Simulation summary

Calculations on RbBeMnS3 (space group No. 63) with HSE06 hybrid DFT yield a calculated electronic band gap of 1.18 eV.
Calculations on LuRu3O9 (space group P21/m) with HSE06 hybrid DFT yield a calculated electronic band gap of 1.44 eV.
Calculations on AgHfVO5 (space group No. 15) with HSE06 hybrid DFT yield a calculated electronic band gap of 3.48 eV.
With r2SCAN meta-GGA, we obtain for TiWCo4 (space group F-43m) a calculated electronic band gap of 0.00 eV.
Calculations on RbBiCuCl6 (space group No. 5) with r2SCAN+rVV10 yield a calculated electronic band gap of 1.19 eV.
Calculations on C10H12Cl4MnN2 (space group P-1) with HSE06 hybrid DFT yield a calculated electronic band gap of 3.61 eV.
Calculations on Ca2AgTeO6 (space group No. 1) with HSE06 hybrid DFT yield a calculated electronic band gap of 1.95 eV.
Calculations on AgCuF3 (space group No. 12) with HSE06 hybrid DFT yield a calculated electronic band gap of 3.18 eV.
With HSE06 hybrid DFT, we obtain for Sr3EuCl8 (space group I4/mmm) a calculated electronic band gap of 3.89 eV.
Calculations on Lu2NiGeO6 (space group No. 148) with r2SCAN+U yield a calculated electronic band gap of 4.03 eV.
With r2SCAN meta-GGA, we obtain for Sc6Ni2Ge (space group No. 71) a calculated electronic band gap of 0.00 eV.
Calculations on Ra2CmSbO6 (space group Fm-3m) with HSE06 hybrid DFT yield a calculated electronic band gap of 4.15 eV.
With HSE06 hybrid DFT, we obtain for K3Y2ScSe6 (space group No. 12) a calculated electronic band gap of 2.60 eV.
With HSE06 hybrid DFT, we obtain for NaFeCl3 (space group P21/m) a calculated electronic band gap of 3.75 eV.
With HSE06 hybrid DFT, we obtain for C10H10CuN6O6 (space group No. 2) a calculated electronic band gap of 3.69 eV.
Calculations on Cs2PtP2 (space group Cmcm) with r2SCAN+rVV10 yield a calculated electronic band gap of 0.86 eV.
Calculations on La2AlRhO6 (space group No. 225) with HSE06 hybrid DFT yield a calculated electronic band gap of 3.25 eV.
With HSE06 hybrid DFT, we obtain for Rb2CdU2Se6 (space group No. 12) a calculated electronic band gap of 2.22 eV.
Calculations on Ti6CuP2 (space group No. 189) with r2SCAN meta-GGA yield a calculated electronic band gap of 0.00 eV.
Calculations on Cu2ZnF8 (space group No. 124) with r2SCAN meta-GGA yield a calculated electronic band gap of 1.45 eV.
With HSE06 hybrid DFT, we obtain for PdRhSe3 (space group No. 148) a calculated electronic band gap of 0.00 eV.
Calculations on Ba4Ge2O (space group No. 11) with r2SCAN meta-GGA yield a calculated electronic band gap of 0.00 eV.
With HSE06 hybrid DFT, we obtain for CdSnO3 (space group Pnma) a calculated electronic band gap of 2.57 eV. In the lab, CdSnO3 (Pnma) shows a band gap of 3.0 eV (powder).
Calculations on SrTa2O6 (space group Pnma) with HSE06 hybrid DFT yield a calculated electronic band gap of 4.86 eV. In the lab, SrTa2O6 (Pnma) shows a band gap of 4.4 eV (powder, diffuse-reflection absorption spectroscopy).